At the PBE+D3(BJ) level, PbSnO2 [P4/nmm, #129] (biaxial ε∥ = -0.8%, (001) plane) shows a theoretical bandgap energy of 0.6 eV.
At the GGA-PBEsol level, ZrNbN2 [P-6m2, #187] (biaxial ε∥ = +0.5%, (0001) plane) shows a theoretical bandgap energy of 0.0 eV.
At the HSE level, Sb7GaAs8 [Pm, #6] shows a theoretical bandgap energy of 0.0 eV.
According to HSE06@PBE, Zn2HfSnO6 [P21/c] (+3% biaxial strain in the (010) plane) has a theoretical bandgap energy of 3.7 eV.
According to GGA-PBEsol, GeTaCSn [Pmm2, #25] (external pressure of 4.5 GPa) has a theoretical bandgap energy of 0.0 eV.
At the PBEsol0 level, In4SbAs3 [P3m1, #156] ((0001) biaxial strain, ε∥ = +1.6%, ε⊥ = 0) shows a theoretical bandgap energy of 0.7 eV.
At the PBE0 level, ScBiAl2O6 [R3, #146] (+0.8% strain applied along the [0001] axis) (remark: doubtful: the step to a band edge, which was taken from another method's bands, may not hold here) shows a theoretical bandgap energy of 5.0 eV.
According to PBE+D3(BJ), VWSSe3 [P3m1, #156] ((0001) biaxial strain, ε∥ = +3%, ε⊥ = 0) has a theoretical bandgap energy of 0.0 eV.
According to PBEsol+D3(BJ), B2NP [Cm, #8] (+2.4% strain applied along the [001] axis) has a theoretical bandgap energy of 0.0 eV.
At the GGA-PBEsol level, TiAl2 [Cmmm] (-3.6% biaxial strain in the (001) plane, other dimensions held) shows a theoretical bandgap energy of 0.0 eV.
According to HSE06@PBE, SrHfCO [R3m, #160] (biaxial ε∥ = -2.4%, (0001) plane) has a theoretical bandgap energy of 1.6 eV.
At the HSE06+D3(BJ) level, Mg3SeTe2 [Imm2, #44] (+3% axial strain along [100] at fixed cross-section) shows a theoretical bandgap energy of 3.0 eV.
According to LDA, WMoO4 [Cm] (at 3 GPa) has a theoretical bandgap energy of 0.8 eV.
According to GGA-PBEsol, CaTiO3 (calcium titanium trioxide) [P4mm, #99] (in the unit cell of PbTiO3) (remark: doubtful: it relaxed to a cell whose proportions differ from the given one's by over 8%) has a theoretical bandgap energy of 2.4 eV. In experiments on unstrained CaTiO3 (Pnma), the band gap is 3.4 eV (ceramic, approximate).
According to HSE06@PBE, HfO2 [Pca21] (-0.8% uniaxial strain along [010]) has a theoretical bandgap energy of 6.3 eV. When unstrained HfO2 (monoclinic, P21/c) is measured, the band gap is 6.0 eV (approximate).
According to GGA-PBE, W3VS7Se [P3m1] (+1% biaxial strain in the (0001) plane) has a theoretical bandgap energy of 0.0 eV.
According to GGA-PBEsol, La3FeAl2O9 [Cmmm, #65] (biaxial ε∥ = +3%, (001) plane) has a theoretical bandgap energy of 0.0 eV.
At the LDA level, LaSbO4 (lanthanum orthoantimonate) [Cmc21, #36] shows a theoretical bandgap energy of 2.4 eV.
At the rSCAN level, cubic barium difluoride (+1.6% axial strain along [111] at fixed cross-section) shows a theoretical bandgap energy of 7.2 eV. Measurements on unstrained BaF2 (fluorite, Fm-3m) find a band gap of 10.59 eV (low temperature).
At the GGA-PBEsol level, Li3Cd [Fm-3m, #225] shows a theoretical bandgap energy of 0.0 eV.
At the r²SCAN level, Ru3Nb3CN5 [P4mm, #99] shows a theoretical bandgap energy of 0.0 eV.
According to HSE06@PBE, KO3Br [R3m, #160] has a theoretical bandgap energy of 4.9 eV.
According to HSEsol, SnSi2O6 [C2, #5] ((010) biaxial strain, ε∥ = +2.4%, ε⊥ = 0) has a theoretical bandgap energy of 4.9 eV.
At the GGA-PBEsol level, ZrSiGe2 [Cm] shows a theoretical bandgap energy of 0.0 eV.
At the HSE06@PBE level, InGaP2 [P3m1] (at 6 GPa) shows a theoretical bandgap energy of 1.6 eV. As measured, InGaP2 (alloy, F-43m) at ambient pressure has a band gap of 1.9 eV (295 K).
According to GGA-PBEsol, 10H-zinc monosulfide [P63mc, #186] (-1.5% strain applied along the [11-20] axis) has a theoretical bandgap energy of 2.1 eV. Experimentally, unstrained ZnS (phase not stated) has a band gap of 3.6 eV (bulk).
According to PBE0@PBE, ZrSi5N8 [Pm, #6] has a theoretical bandgap energy of 4.7 eV.
At the r²SCAN level, CoAu3 [Pm-3m, #221] (remark: not the ground state) shows a theoretical bandgap energy of 0.0 eV.
At the r²SCAN level, trigonal BaSi2 [P-3m1] (at 1 GPa) shows a theoretical bandgap energy of 0.0 eV. Experimentally, BaSi2 (phase not stated) at ambient pressure has a band gap of 1.3 eV (approximate value).
According to HSE, K2CuBiCl6 [Fm-3m, #225] has a theoretical bandgap energy of 2.1 eV.
At the r²SCAN level, TaMo3 [P4/mmm, #123] (in the unit cell of WMo3) shows a theoretical bandgap energy of 0.0 eV.
At the GGA-PBEsol level, 1T-HfS2 [P-3m1] (+3% biaxial strain in the (0001) plane, other dimensions held) shows a theoretical bandgap energy of 0.9 eV. When unstrained HfS2 (1T octahedral layered, P-3m1) is measured, the band gap is 1.96 eV.